Calculated properties

Compound	Space group	System	Theory	Remark	Volume [Å³/atom]	experiment
CS14	R-3m, No. 166	external pressure of 4.5 GPa	rVV10	-	21.1	CS14 (R-3m) at ambient pressure: volume = 25.30 Å³/atom (diffraction)
MgZn5S2Te4	P3m1	at 6 GPa	DFT-LDA	-	22.7	-
barium stannate	Cmcm, No. 63	-	r2SCAN meta-GGA	-	14.6	BaSnO3 (Pm-3m): volume = 13.87 Å³/atom (diffraction)
SnV6Sb	Pm-3, No. 200	-	HSE06 hybrid DFT	-	14.6	-
Ta4Cr3	P6/mmm	-	rVV10	-	15.8	-
ordered Ga0.5Al0.5P	R3m, No. 160	-	r2SCAN meta-GGA	-	20.4	-
CaSrBa2Sb2	P-4m2, No. 115	-	HISS	-	39.2	-
Cd3MgS2Te2	Cm, No. 8	-	vdW-DF3-opt1	-	28.6	-
molybdenum trisulfide	Imma, No. 74	-	SCAN+rVV10	-	18.9	-
WY2N4	Fddd, No. 70	-	vdW-DF2	-	16.0	-
wurtzite MgSe	P63mc	-	ωB97X	-	26.4	-
ordered YTe0.5S0.5	R-3m, No. 166	-	SevenNet-l3i5 (machine-learned potential)	-	25.4	-
In3B2As5	Imm2, No. 44	-	PET-OMat-S+D3(BJ) (machine-learned potential)	-	21.5	-
YAuAg	Cmcm	-	optB88-vdW	-	21.6	-
copper selenite	P21/m, No. 11	-	r2SCAN meta-GGA	doubtful	11.5	CuSeO3 (P-1): volume = 13.20 Å³/atom (diffraction)
ScCo2Pb	Fm-3m	-	DFT-LDA	-	14.5	-
Al2In2N3P	P3m1, No. 156	-	r2SCAN+SOC	-	14.8	-
SnAg2F6	P-31m, No. 162	-	r2SCAN meta-GGA	-	15.3	-
yttrium orthoaluminate	R-3, No. 148	-	r2SCAN+D3(BJ)-ATM	-	11.2	YAlO3 (P63/mmc): volume = 12.34 Å³/atom (diffraction)
Al2Na2STeSe2	C2, No. 5	-	r2SCAN meta-GGA	-	26.9	-
AgAuSrBa	F-43m, No. 216	-	r2SCAN meta-GGA	-	30.7	-
MoV6	R-3, No. 148	biaxial ε∥ = -1.5%, (0001) plane	HSE06 hybrid DFT	-	13.5	-
CuPtY2	Amm2, No. 38	-	DFT (PBEsol)	-	21.2	-
PbHfO3	R3c	-	PET-OMAD-S (machine-learned potential)	-	13.9	PbHfO3 (Pbam): volume = 14.10 Å³/atom (100 K, diffraction)